Computed values

Calculations on tetragonal perovskite barium metatitanate with GGA-PBEsol (remark: without LO-TO splitting) yield an ω_max(Γ) of 520 cm⁻¹. Measurements on it find a highest zone-centre phonon of 519 cm⁻¹ (polycrystal, Raman). Calculations on Lu6Cu2ZnAg3 (I4mm) with r²SCAN (remark: without LO-TO splitting) yield an ω_max(Γ) of 135 cm⁻¹. Calculations on hexagonal CsRbPdGe2 (P-6m2, hexagonal) with PET-OMat-S (machine-learned potential) (remark: without LO-TO splitting) yield an ω_max(Γ) of 356 cm⁻¹. Calculations on tetragonal TaRh2Al (P4/mmm, tetragonal) with GGA-PBEsol (remark: without LO-TO splitting) yield an ω_max(Γ) of 340 cm⁻¹. With PET-MAD-S 1.6 (machine-learned potential), we obtain for Sc3AlGaN5 (Imm2) (remark: without LO-TO splitting) an ω_max(Γ) of 723 cm⁻¹. With SevenNet-0 (machine-learned potential), we obtain for Nb6AlGa (P-4m2) (remark: without LO-TO splitting) an ω_max(Γ) of 254 cm⁻¹. Calculations on LaPd2Al2 (P4/nmm) with PET-OMAD-S (machine-learned potential) (remark: without LO-TO splitting) yield an ω_max(Γ) of 298 cm⁻¹. With SevenNet-l3i5 (machine-learned potential), we obtain for rhombohedral In3Ga4P4As3 (R3m, rhombohedral) (remark: without LO-TO splitting) an ω_max(Γ) of 341 cm⁻¹. With SevenNet-l3i5 (machine-learned potential), we obtain for tetragonal Mn2RuInN (P4/mmm, tetragonal) (remark: without LO-TO splitting) an ω_max(Γ) of 564 cm⁻¹. Calculations on rhombohedral ordered Cs0.25Rb0.75GdS2 (R-3m, rhombohedral) with r²SCAN (remark: without LO-TO splitting) yield an ω_max(Γ) of 277 cm⁻¹. With SevenNet-0 (machine-learned potential), we obtain for rhombohedral CsLaSeTe (R3m, rhombohedral) (remark: without LO-TO splitting) an ω_max(Γ) of 132 cm⁻¹. With SevenNet-l3i5 (machine-learned potential), we obtain for orthorhombic RbAg3F6 (Cmmm, orthorhombic) (remark: without LO-TO splitting) an ω_max(Γ) of 372 cm⁻¹. Calculations on cubic ordered Sc0.75In0.25N (Pm-3m, cubic) (+2% equibiaxial strain in (001)) with GGA-PBEsol (remark: without LO-TO splitting) yield an ω_max(Γ) of 551 cm⁻¹. Calculations on orthorhombic Au9Zn2Cu (Cmmm, orthorhombic) with GGA-PBEsol (remark: without LO-TO splitting) yield an ω_max(Γ) of 188 cm⁻¹. Calculations on hexagonal MgAl2N (P63/mmc, hexagonal) with SevenNet-0 (machine-learned potential) (remark: doubtful: it relaxed to a cell whose proportions differ from the given one's by over 8%; without LO-TO splitting) yield an ω_max(Γ) of 312 cm⁻¹. With MACE-MPA-0 (machine-learned potential), we obtain for cubic CrNi2Ga (Pm-3m, cubic) (remark: not the ground state; without LO-TO splitting) an ω_max(Γ) of 246 cm⁻¹.